Calculated properties

At the PBE+D3(BJ) level, 3R-MoS₂ shows a calculated bandgap of 0.76 eV.
At the GGA-PBEsol level, KMgSb in #186 shows a calculated bandgap of 0.58 eV.
According to GGA-PBE, an ultrathin sheet of In₂SeS in #164 (2-layer) has a calculated bandgap of 1.22 eV.
According to HSE06@PBE, a (11-20) slab of InGaP₂ in #156 (4.0 Å thin film) has a calculated bandgap of 2.60 eV. In the lab, InGaP2 (phase not stated) shows a band gap of 1.83 eV (p-type layer in tandem cell).
At the vdW-DF2 level, a (11-20) slab of ZnGeN₂ in #160 (8.1 Å thin film) shows a calculated bandgap of 0.38 eV. Experimentally, bulk ZnGeN2 (orthorhombic, Pna21) has a band gap of 3.3 eV (direct).
At the WC level, La₂YAl₃O₉ in #164 shows a calculated bandgap of 3.14 eV.
According to GGA-PBE, a (001) slab of SnSi in #51 (slab thickness 12.2 Å, H-passivated) has a calculated bandgap of 0.00 eV.
At the PBE+D3 level, a (100) film of Ga4AlP5 (about 9 Å thick ({310} on the underlying cubic axes), with In for the outermost Ga) shows a calculated bandgap of 1.35 eV.
At the GGA-PBEsol level, a (001) slab of CuTaS₃ in #62 (17.5 Å thin film) shows a calculated bandgap of 0.32 eV. When bulk CuTaS3 (Pnma) is measured, the band gap is 1.24 eV (photoluminescence).
According to GGA-PBE, BeZnSe2 in P3m1 has a calculated bandgap of 2.12 eV.
According to r²SCAN, Ti₃Ag in #221 has a calculated bandgap of 0.00 eV.
At the HSE03 level, MgSn5O6 in Cm shows a calculated bandgap of 1.16 eV.
According to MS2, B3 ZnO has a calculated bandgap of 0.63 eV. In the lab, ZnO (F-43m) shows a band gap of 3.27 eV (zinc blende).
According to HSE, a (010) slab of TiO₂ in #62 (7.5 Å thin film) has a calculated bandgap of 4.90 eV. In the lab, bulk TiO2 (anatase, I41/amd) shows a band gap of 3.2 eV.
According to r²SCAN, the (110) surface of tetragonal zircon BiVO4 in I41/amd (7.7 Å film) has a calculated bandgap of 2.42 eV.
According to GGA-PBEsol, a film with its surfaces parallel to the (100) planes of Sn (t ≈ 9 Å, outermost Sn atoms replaced with Si) has a calculated bandgap of 0.00 eV.
According to GGA-PBE, a (100) slab of Pb₄SnSe₅ in #139 (8.8 Å thin film) has a calculated bandgap of 0.89 eV.
According to DFT-LDA, a (0001) slab of α-quartz GeO₂ (9.6 Å thin film) has a calculated bandgap of 3.13 eV. Experiment gives bulk GeO2 (hexagonal, quartz type, P3121) a band gap of 6.6 eV.
According to HSE06@PBE, an ultrathin sheet of InGaSe₂ in #160 (2-layer) has a calculated bandgap of 1.65 eV.
At the HSE06@PBE level, a sheet of MoSeTe in P-3m1 (3 layers) shows a calculated bandgap of 1.00 eV.
At the GGA-PBEsol level, Y₂AsPO₈ in #119 shows a calculated bandgap of 4.22 eV.
According to GGA-PBEsol, a (0001) slab of C40 VSi₂ (6.4 Å thin film) has a calculated bandgap of 0.00 eV. In experiments on bulk VSi2 (P6222), the band gap is 0 eV (a metal, no gap).
At the r2SCAN+D3(BJ) level, an ultrathin sheet of BiSbSeTe₂ in #160 (1L nanosheet) shows a calculated bandgap of 0.96 eV.
According to GGA-PBEsol, the (101) surface of Cu2GeSe4 in I-42m (14.3 Å film) has a calculated bandgap of 0.00 eV.